Formula & Symmetry & Case & Functional & Remark & Result & measured \\
\hline
Ga$_{2}$Se$_{2}$Te & #109 & - & DD-RSH-CAM & - & computed width of the largest electronic gap close to E$_{F}$ 2.957 eV; computed E$_{gap}$ (HOMO-LUMO) 2.957 eV & - \\
CaP$_{4}$ & #14 & - & r2SCAN & - & computed width of the largest electronic gap close to E$_{F}$ 0.591 eV; computed E$_{gap}$ (HOMO-LUMO) 0.591 eV & - \\
Fr2CdSe2 & Ibam & Ga substituting for Cd, 1 in 6 & r2SCAN50 & doubtful: the cell isn't fully relaxed & computed width of the largest electronic gap close to E$_{F}$ 2.395 eV; total spin moment per cell 1 μ_B; largest single-site spin moment (m$_{max}$) 0.240 μ_B & - \\
Mn$_{2}$Ta$_{2}$O$_{7}$ & #12 & substitutional vanadium on the Ta site, site fraction 1/6 & r2SCAN & not the ground state & computed width of the largest electronic gap close to E$_{F}$ 1.008 eV; computed E$_{gap}$ (HOMO-LUMO) 1.008 eV & - \\
In$_{2}$Al$_{2}$As$_{3}$Sb & #156 & point defect $\mathrm{Bi_{Sb}}$, site fraction 1/4 & DD-r2SCANH & - & computed width of the largest electronic gap close to E$_{F}$ 0.863 eV; computed E$_{gap}$ (HOMO-LUMO) 0.863 eV & - \\
Zn$_{3}$In$_{2}$Se$_{6}$ & #146 & point defect $\mathrm{S_{Se}}$ (site 1 of 4), site fraction 1/18 & HSE06 & - & computed width of the largest electronic gap close to E$_{F}$ 1.891 eV; computed E$_{gap}$ (HOMO-LUMO) 1.891 eV & - \\
gahnite (zinc aluminate) & - & point defect $\mathrm{Ir_{Al}}$, site fraction 1/8 & r2SCAN+rVV10 & - & computed width of the largest electronic gap close to E$_{F}$ 2.570 eV; computed E$_{gap}$ (HOMO-LUMO) 2.570 eV & - \\
SrHOBr & #186 & point defect $\mathrm{Cl_{O}}$, site fraction 1/8 & PBEsol & - & computed width of the largest electronic gap close to E$_{F}$ 1.351 eV; computed E$_{gap}$ (HOMO-LUMO) 1.351 eV & - \\
HfZr$_{2}$TiO$_{8}$ & #12 & - & HSE06 & - & computed width of the largest electronic gap close to E$_{F}$ 4.100 eV; computed E$_{gap}$ (HOMO-LUMO) 4.100 eV & - \\
Mg$_{2}$PN$_{3}$ & #36 & point defect $\mathrm{In_{Mg}}$, site fraction 1/16 & BLYP & - & computed width of the largest electronic gap close to E$_{F}$ 2.311 eV; computed E$_{gap}$ (HOMO-LUMO) 0.073 eV & undoped Mg2PN3 (Cmc21): band gap 5.3 eV (powder, N K-edge X-ray emission and absorption spectroscopy) \\
NbOBrI$_{2}$ & #12 & - & rVV10 & - & computed width of the largest electronic gap close to E$_{F}$ 0.630 eV; computed E$_{gap}$ (HOMO-LUMO) 0.630 eV & - \\
Ge$_{4}$SSe$_{3}$ & #6 & neutral point defect $\mathrm{V_{S}}$ (site 1 of 2), 32-atom supercell & LDA & - & computed width of the largest electronic gap close to E$_{F}$ 0.442 eV; computed E$_{gap}$ (HOMO-LUMO) 0.442 eV & GeS0.25Se0.75 (alloy, Pnma): band gap 1.27 eV (nanostructure, diffuse reflectance) \\
KLiZnTe2 & I-4m2 & neutral Li interstitial, 25-atom cell & HSE06 & - & computed width of the largest electronic gap close to E$_{F}$ 2.092 eV; computed E$_{gap}$ (HOMO-LUMO) 0.000 eV & - \\
hafnium trisulphide (HfS$_{3}$) & #11 & point defect $\mathrm{Ni_{S}}$ (site 3 of 3), 4.17% Ni-doped & HISS+SOC & - & computed width of the largest electronic gap close to E$_{F}$ 2.090 eV; computed E$_{gap}$ (HOMO-LUMO) 2.090 eV & undoped HfS3 (ZrSe3 type, P21/m): optical gap 1.95 eV (diffuse reflectance spectroscopy) \\
HBiSe2O6 & Cmc21 & - & r2SCAN+D3(BJ) & - & computed width of the largest electronic gap close to E$_{F}$ 4.241 eV; computed E$_{gap}$ (HOMO-LUMO) 4.241 eV & - \\
Al$_{5}$As$_{3}$Se$_{3}$ & #6 & - & rVV10 & - & computed width of the largest electronic gap close to E$_{F}$ 1.242 eV; computed E$_{gap}$ (HOMO-LUMO) 1.242 eV & - \\
Tl$_{3}$CO$_{3}$F & #176 & point defect $\mathrm{Ge_{C}}$, site fraction 1/4 & HSE06 & - & computed width of the largest electronic gap close to E$_{F}$ 3.439 eV; computed E$_{gap}$ (HOMO-LUMO) 3.439 eV & - \\
diarsenic triselenide (As$_{2}$Se$_{3}$) & #12 & point defect $\mathrm{B_{As}}$ (6-fold site), site fraction 1/12 & HSEsol & - & computed width of the largest electronic gap close to E$_{F}$ 1.313 eV; computed E$_{gap}$ (HOMO-LUMO) 1.313 eV & undoped As2Se3 (amorphous): optical gap 1.76 eV (300 K, liquid quenched) \\
melilite-type Sr$_{2}$MnGe$_{2}$OS$_{6}$ & - & point defect $\mathrm{P_{O}}$, site fraction 1/4 & r2SCAN & not the ground state; doubtful & computed width of the largest electronic gap close to E$_{F}$ 1.069 eV & undoped Sr2MnGe2OS6 (tetragonal, P-421m): band gap 3.51 eV \\
weberite (Na$_{2}$MgAlF$_{7}$) & - & point defect $\mathrm{Cl_{F}}$ (next to 1 Al), site fraction 1/28 & DD-RSH-CAM & - & computed width of the largest electronic gap close to E$_{F}$ 11.44 eV; computed E$_{gap}$ (HOMO-LUMO) 11.44 eV & - \\
Rb$_{2}$HgO$_{2}$ & #139 & point defect $\mathrm{Cd_{Hg}}$, site fraction 1/9 & HSE06 & - & computed width of the largest electronic gap close to E$_{F}$ 3.528 eV; computed E$_{gap}$ (HOMO-LUMO) 3.528 eV & - \\
K$_{2}$WO$_{3}$S & #2 & - & ωB97X & - & computed width of the largest electronic gap close to E$_{F}$ 9.760 eV; computed E$_{gap}$ (HOMO-LUMO) 9.760 eV & - \\
silver aluminum ditelluride (AgAlTe$_{2}$) & #122 & point defect $\mathrm{Ti_{Ag}}$, site fraction 1/8 & HSE06 & doubtful: the moment doesn't fit the electron count, so bands are partly filled on this k-mesh & computed width of the largest electronic gap close to E$_{F}$ 1.585 eV; computed E$_{gap}$ (HOMO-LUMO) 0.000 eV; total spin moment per cell 2.75 μ_B; largest single-site spin moment (m$_{max}$) 1.725 μ_B & undoped AgAlTe2 (chalcopyrite, I-42d): band gap 2.27 eV (300 K) \\
β-magnesium molybdate & - & point defect $\mathrm{Ga_{Mg}}$ (site 1 of 2), site fraction 1/8 & r2SCAN & - & computed width of the largest electronic gap close to E$_{F}$ 3.756 eV; computed E$_{gap}$ (HOMO-LUMO) 0.000 eV & MgMoO4 (C2/m): optical gap 4.97 eV (the energy at which the edge's Urbach tails converge, from 100 to 500 K, by optical absorption, on a single crystal) \\